Calculated properties

HSE06 predicts that Li2TlBiCl6 in R-3 has a calculated max. energy gap near E_F of 4.250 eV and a calculated energy separation between the highest filled and lowest empty states of 4.250 eV.
TM predicts that a neutral gold antisite on the arsenic site (Au_As) (site 1 of 2) in Sr8AuAs5 in I-4 (28-atom simulation cell) (remark: doubtful: the moment doesn't fit the electron count, so bands are partly filled on this k-mesh) has a calculated max. energy gap near E_F of 0.839 eV and a calculated energy separation between the highest filled and lowest empty states of 0.000 eV.
vdW-DF2 gives LaGe2TaO8 in I-4 a calculated max. energy gap near E_F of 3.178 eV and a calculated energy separation between the highest filled and lowest empty states of 3.178 eV.
HSE06 predicts that a neutral vacant tungsten site (Va_W) in Mg2CoWO6 in R3 (40-atom simulation cell) has a calculated max. energy gap near E_F of 1.793 eV, a calculated energy separation between the highest filled and lowest empty states of 1.793 eV, a net magnetic moment of the simulation cell (spin only) of 12 μ_B and a largest local magnetic moment (spin contribution) of 2.667 μ_B.
HSE06 predicts that Cd2Hg2S3Te in Pm has a calculated max. energy gap near E_F of 0.430 eV and a calculated energy separation between the highest filled and lowest empty states of 0.430 eV.
HSE06+SOC gives a substitutional vanadium impurity at the selenium site (site 2 of 2) in γ-GaSe in R3m (1 out of 14) (remark: doubtful) a calculated max. energy gap near E_F of 0.991 eV and a calculated energy separation between the highest filled and lowest empty states of 0.991 eV. When undoped GaSe (R3m) is measured, the band gap is 2.0 eV.
HSE06 gives a neutral arsenic antisite on the aluminum site (As_Al) (site 2 of 2) in Ga3Al4As7 in R3 (28-atom simulation cell) a calculated max. energy gap near E_F of 0.857 eV and a calculated energy separation between the highest filled and lowest empty states of 0.857 eV.
HSE06 predicts that Al6PAs3Sb2 in P3m1 has a calculated max. energy gap near E_F of 1.160 eV and a calculated energy separation between the highest filled and lowest empty states of 1.160 eV.
HSE06 gives a substitutional molybdenum impurity at the tellurium site (Mo_Te) in α-TeO2 in P41212 (25% Mo substitution) a calculated max. energy gap near E_F of 1.676 eV, a calculated energy separation between the highest filled and lowest empty states of 1.676 eV and a net magnetic moment of the simulation cell (spin only) of 2 μ_B. In experiments on undoped TeO2 (P41212), the band gap is 3.58 eV (powder, 295 K, diffuse reflectance).
DD-r²SCANH predicts that a neutral vacant tellurium site (Va_Te) (next to 4 Te) in In2Te5 in C2/m (35-atom simulation cell) (remark: doubtful: the step to a band edge, which was taken from another method's bands, may not hold here) has a calculated max. energy gap near E_F of 0.588 eV and a calculated energy separation between the highest filled and lowest empty states of 0.588 eV.
HSE06 predicts that a neutral tin antisite on the selenium site (Sn_Se) (2-fold site) in a sheet of Sn3Se3S (28-atom simulation cell) has a calculated max. energy gap near E_F of 0.614 eV and a calculated energy separation between the highest filled and lowest empty states of 0.614 eV.
HSE06 predicts that Ag2BiInS4 in Pmn21 has a calculated max. energy gap near E_F of 1.868 eV and a calculated energy separation between the highest filled and lowest empty states of 1.868 eV.